First-principles data

orthorhombic Mg4HgSe2Te3 [Imm2, orthorhombic] by r2SCAN+rVV10 => formation energy -1.0 eV per atom
hexagonal niobium diboride [P63/mmc, hexagonal] by HSE06 => formation energy -0.7 eV per atom; vs expt.: NbB2 (P6/mmm): formation enthalpy -255.9 kJ/mol, or -0.8841 eV/atom (298 K, fluorine bomb calorimetry)
trigonal Mg2SeI2 [P-3m1, trigonal] by r2SCAN+D3(BJ) (remark: doubtful) => lattice thermal conductivity along the c axis at 300 K 0.613 W/(m K)
tetragonal Y4NbV3Si4 (yttrium niobium vanadium silicide) [I-42m, tetragonal] by AM05 (remark: doubtful: it includes the strain energy of another functional's geometry) => formation energy -0.6 eV per atom
triclinic Sn3GeSi2 [P-1, triclinic] by r²SCAN => formation energy 0.1 eV per atom
NiAs-type SnCu [P63/mmc, hexagonal], strained +3% in shear between [0001] and [11-20] by r²SCAN => mean distance to the nearest neighbour 2.588 Å, shortest distance from Sn to its first shell of neighbours 2.670 Å, longest distance from Sn to its first shell of neighbours 2.728 Å
tetragonal Cs2O8IBr [I-4m2, tetragonal], (001) plane strained biaxially by +0.5% by HLE16 => calculated band gap 3.0 eV
orthorhombic MgZr3N (magnesium zirconium nitride) [Pmmm, orthorhombic], 8 GPa by LDA => density of states within about 0.2 eV of the Fermi level 0.609 states/eV per atom
hexagonal MgTi4SnC2 (magnesium titanium tin carbide) [P-6m2, hexagonal] by PBEsol+DMFT => largest lasting moment of a d shell in the paramagnet 0.096 μB, largest instantaneous moment of a d shell 1.582 μB, mass enhancement of the quasiparticles 1.121
tetragonal SrRh2Ge2 (strontium rhodium germanide) [I4/mmm, tetragonal] by BLYP => calculated band gap 0.0 eV
chalcopyrite-type zinc germanium phosphide, strained +3.38% in shear between [100] and [001] by PBEsol (remark: without LO-TO splitting) => highest zone-center phonon 388 cm⁻¹; vs expt.: unstrained ZnGeP2 (I-42d): highest zone-centre phonon 399 cm⁻¹ (optical phonon spectroscopy)
orthorhombic BaO4Br2 [Ccce, orthorhombic] by r2SCAN+D3(BJ) (remark: without LO-TO splitting) => highest zone-center phonon 749 cm⁻¹